crystal & symmetry & case & method & remark & result & measured \\
\hline
stannite Cu$_2$CdGeSe$_4$ & I-42m, No. 121 & - & BEEF-vdW & - & calculated energy gap between occupied and unoccupied states 0.000 eV & - \\
alpha′-Ag3In & Pm-3m & Pd substituting for Ag, 1 in 24 & r²SCAN & doubtful & N(E) within ~0.4 eV of E$_F$ 0.313 states/eV per atom & - \\
Cu$_2$HgGeS$_2$Se$_2$ & Fmm2, No. 42 & Zn dopant on a Hg site (Zn$_{Hg}$), sublattice concentration 1/4 & r²SCAN & - & unit cell dimension a 7.872 Å; b-axis lattice constant 7.932 Å; c-axis lattice parameter 10.84 Å; ⟨d$_{NN}$⟩ (dopant site, 4-fold coordination) 2.447 Å; per-atom volume change ΔV/V$_0$ -1.670 % & - \\
SrHOCl & P63mc & (11-20) surface, 8.2 Å film & r²SCAN & - & ionization energy 6.13 eV & - \\
Rh-Co-Ni compound RhCo$_5$Ni & R3m, No. 160 & (11-20) slab, 6.3 Å thin film & PBEsol & - & specific surface energy 2.68 J m⁻² & - \\
MgHgS2 & R-3m & (11-20) surface, 3.9 Å film & PET-OMat-S+D3(BJ) (machine-learned potential) & - & specific surface energy 0.33 J m⁻² & - \\
gamma-H4NBr & P4/nmm & sheet, 1 layer & rev-vdW-DF2 & - & directionally averaged hole effective mass (harmonic mean) 5.765 mₑ & - \\
thallium chromium osmium oxide (TlCrOsO$_6$) & P312, No. 149 & (11-20) slab, 10.2 Å thin film & EV93 & - & ionization energy 5.34 eV & - \\
Cs$_2$UO$_2$Cl$_4$ & C2/m, No. 12 & neutral vacancy on the Cl sublattice (V$_{Cl}$), 36 atoms per supercell & r2SCAN50 & doubtful: the run may have ended in a false, metastable or unconverged electronic or spin state & calculated width of the largest electronic gap close to E$_F$ 3.873 eV; calculated energy gap between occupied and unoccupied states 3.873 eV; largest local spin magnetic moment μ$_{spin}$ 0.732 μ_B & - \\
francium copper arsenide (FrCuAs) & C2/m, No. 12 & (010) slab, 4.1 Å thin film & r2SCAN+D3(BJ)-ATM+SOC & - & N(E) within ~0.2 eV of E$_F$ 1.155 states/eV per atom & - \\
(110)-oriented half-Heusler NaCdAs surface & - & 4.6 Å thin film & LDA & - & conduction band minimum below the vacuum level 2.75 eV & - \\
Cu$_3$SbSe$_4$ & I-42m, No. 121 & Mg dopant on a Sb site (Mg$_{Sb}$), sublattice concentration 1/4 & r²SCAN & - & unit cell dimension a 5.631 Å; c-axis lattice parameter 11.28 Å; ⟨d$_{NN}$⟩ (dopant site, 4-fold coordination) 2.549 Å; per-atom volume change ΔV/V$_0$ -1.282 % & - \\
In2Sn & C2/m & (100) surface, 10.0 Å film & PBEsol & - & average nearest-neighbor distance 3.061 Å; distance between the top and bottom atomic planes of the slab 8.285 Å; closest atom–atom distance 3.000 Å & - \\
Co$_2$Pt$_2$Ni$_4$Si$_3$Ge & I4mm, No. 107 & - & r²SCAN & - & ρ 10.29 g/cc; average nearest-neighbor distance 2.294 Å; unit cell dimension a 4.913 Å; c-axis lattice parameter 12.03 Å; average nearest-neighbor distance around Ge (CN = 9) 2.425 Å; average nearest-neighbor distance around Si (CN = 9) 2.411 Å & - \\
Hf-In compound HfIn$_2$ & - & (010) surface slab, ~14 Å thick, outermost In replaced by Cd & PBEsol & - & electron work function 4.20 eV & - \\
iridium platinum silicide (IrPtSi$_4$) & Fddd, No. 70 & Sb dopant on a Si site (Sb$_{Si}$), sublattice concentration 1/16 & HSE06 & - & N(E) within ~0.4 eV of E$_F$ 0.156 states/eV per atom & - \\
gallium aluminum arsenide (Ga$_3$AlAs$_4$) & P-4m2, No. 115 & Se dopant on an As site (Se$_{As}$) (next to 2 Al and 2 Ga), sublattice concentration 1/16 & SOGGA & doubtful & substitutional energy 0.28 eV & - \\
magnesium scandium boride (MgSc$_2$B$_6$) & P6/mmm, No. 191 & (10-10) slab, 9.3 Å thin film & PBEsol & - & electron work function 3.87 eV & - \\
Ge$_2$STe & Pmc2$_1$, No. 26 & freestanding sheet, N = 2 layers & HSE06 & - & calculated bandgap 1.22 eV & - \\
Ir-Au-Rh compound Ir$_{13}$AuRh$_2$ & Cm, No. 8 & pair in the close arrangement & r2SCAN+SOC & - & N(E) within ~0.4 eV of E$_F$ 0.960 states/eV per atom & - \\
potassium strontium tin bromide (K$_2$SrSnBr$_6$) & R3, No. 146 & neutral vacancy on the Br sublattice (V$_{Br}$) (site 2 of 2), 30 atoms per supercell & r2SCAN+D3(BJ) & - & calculated width of the largest electronic gap close to E$_F$ 2.093 eV; calculated energy gap between occupied and unoccupied states 1.297 eV & - \\
hafnium nickel silicide (HfNiSi$_2$) & P4/nmm, No. 129 & Au dopant on a Ni site (Au$_{Ni}$), sublattice concentration 1/8 & SevenNet-0 (machine-learned potential) & - & substitutional energy 1.47 eV & - \\
Ca4Bi2O & I4/mmm & S substituting for O, 1 in 5 & r²SCAN & - & unit cell dimension a 4.808 Å; c-axis lattice parameter 16.62 Å; ⟨d$_{NN}$⟩ (dopant site, 4-fold coordination) 2.621 Å; per-atom volume change ΔV/V$_0$ 3.751 % & - \\
Sn$_4$Zn$_4$Te$_5$Se$_3$ & Cmm2, No. 35 & - & LDA & - & N(E) within ~0.4 eV of E$_F$ 0.126 states/eV per atom & - \\
barium tin chloride (Ba$_3$SnCl$_2$) & Immm, No. 71 & (001) slab, 13.7 Å thin film & r²SCAN & - & average nearest-neighbor distance 3.293 Å; distance between the top and bottom atomic planes of the slab 11.32 Å; closest atom–atom distance 3.208 Å & - \\
MgTl2SnTe4 & I-42m & - & DD-r2SCANH & - & calculated width of the largest electronic gap close to E$_F$ 1.368 eV; calculated energy gap between occupied and unoccupied states 1.368 eV & - \\
RhAs & - & (100) film, about 11 Å thick & HSE06 & - & N(E) within ~0.2 eV of E$_F$ 0.307 states/eV per atom & - \\
LaNi2Si2 & P4/nmm & (100) surface, 4.0 Å film & PBEsol & - & N(E) within ~0.2 eV of E$_F$ 0.713 states/eV per atom & - \\
Ca2GaAl2 & C2/m & - & PET-OMat-S (machine-learned potential) & - & average volume per atom 24.4 Å³/atom & - \\
manganese cobalt germanide (MnCoGe) & Cmcm, No. 63 & - & PBEsol & - & magnetic moment per atom 0.98 μ_B/atom & MnCoGe (orthorhombic TiNiSi-type, Pnma): saturation moment per atom = 1.287 μB (literature measurement) \\
Ni-Au-In compound Ni$_2$AuIn$_4$ & - & (10-11) surface slab, ~7 Å thick, indexed on the ordered crystal's axes, outermost In replaced by Ag & WC & - & N(E) within ~0.2 eV of E$_F$ 0.540 states/eV per atom & - \\
HfPt6Al & P4/mmm & - & r2SCAN+SOC & - & average volume per atom 15.4 Å³/atom & - \\